Measurements on CuSc (Pm-3m) find a = 3.257 Å (experimental lattice constant quoted from earlier work). PBEsol predicts that B2 CuSc has a length of lattice vector a of 3.209 Å, a ρ of 5.451 g/cm^3, an average distance from each atom to its closest neighbor of 2.779 Å and a mean interatomic distance between scandium and its 8 nearest neighbouring atoms of 2.779 Å. PBEsol gives ordered Ge0.25Si0.75C (P3m1) a length of lattice vector a of 3.123 Å and a c-axis length of 10.22 Å. PBEsol predicts that Nb at the Ta position in PbTa3 (Pm-3n) (16.7% Nb) has a length of lattice vector a of 5.309 Å, a ⟨d⟩ from the doped site to its 14 NNs of 3.089 Å and a relative change in volume per atom of -0.026 %. Experimentally, TiMg2O4 (Fd-3m) has a = 8.45 Å (H1_1 (spinel type), diffraction). PBEsol predicts that normal spinel TiMg2O4 has a length of lattice vector a of 8.379 Å. PBEsol gives C substituting for N (site 5 of 6) in InAlN2 (P3m1) (5.56% C) a length of lattice vector a of 3.314 Å, a c-axis length of 16.39 Å, a ⟨d⟩ from the doped site to its 4 NNs of 2.069 Å and a relative change in volume per atom of 0.508 %. Experimentally, Ge (P43212) has a = 5.93, c = 6.98 Å (st12). PBE predicts that Ge (P43212) has a length of lattice vector a of 6.013 Å and a c-axis length of 7.171 Å. When GaAs (F-43m) is measured, the density is 5.34 g/cm³ (single crystal). LDA gives SC16 GaAs (Pa-3) a length of lattice vector a of 6.889 Å, a ρ of 5.876 g/cm^3, an average distance from each atom to its closest neighbor of 2.417 Å and a shortest nearest-neighbor distance of 2.417 Å. PBEsol predicts that RbMgHBr2 (Pmmm) has a length of lattice vector a of 3.857 Å, a lattice parameter b of 4.017 Å and a c-axis length of 7.726 Å. PBEsol predicts that Co6WTa (P-6m2) has a length of lattice vector a of 5.071 Å and a c-axis length of 4.069 Å. r2SCAN predicts that In at the Ge position (site 4 of 4) in ordered PtGe0.5Si0.5 (Pm) (1 in 8) has a length of lattice vector a of 8.335 Å, a lattice parameter b of 3.648 Å, a c-axis length of 8.396 Å, a ⟨d⟩ from the doped site to its 8 NNs of 2.774 Å and a relative change in volume per atom of 1.081 %. As measured, Cu2O (Pn-3m) has a = 4.268 Å (cuprite, simple cubic, powder, 293 K, quoted earlier experiment). PBEsol gives Cu2O (Pn-3m) a length of lattice vector a of 4.231 Å. PBEsol gives CuPt-ordered InAs0.5Sb0.5 a length of lattice vector a of 4.460 Å, a c-axis length of 21.88 Å, a ρ of 5.633 g/cm^3, an average distance from each atom to its closest neighbor of 2.686 Å and a shortest nearest-neighbor distance of 2.637 Å. As measured, Co3Ta (R-3m) has a = 5.186, c = 18.87 Å (diffraction). As measured, Co3Ta (α, Cu3Au type, Pm-3m) has a density of 12.25 g/cm³ (X-ray density, metastable phase, X-ray diffraction). PBEsol predicts that Co3Ta (R-3m) has a length of lattice vector a of 5.089 Å, a c-axis length of 18.50 Å, a ρ of 12.88 g/cm^3, an average distance from each atom to its closest neighbor of 2.457 Å and a shortest nearest-neighbor distance of 2.400 Å. r2SCAN gives Na at the K position in K2SbNbO6 (Pmm2) (1 in 8) a length of lattice vector a of 3.972 Å, a lattice parameter b of 7.917 Å, a c-axis length of 4.001 Å, a ⟨d⟩ from the doped site to its 12 NNs of 2.789 Å and a relative change in volume per atom of -0.523 %. PBEsol gives NiPtMo (Imm2) a length of lattice vector a of 2.696 Å, a lattice parameter b of 3.756 Å, a c-axis length of 7.983 Å, a ρ of 14.37 g/cm^3, an average distance from each atom to its closest neighbor of 2.620 Å and a shortest nearest-neighbor distance of 2.613 Å. PBE predicts that Ga4ZnMgO8 (F-43m) has a length of lattice vector a of 8.460 Å.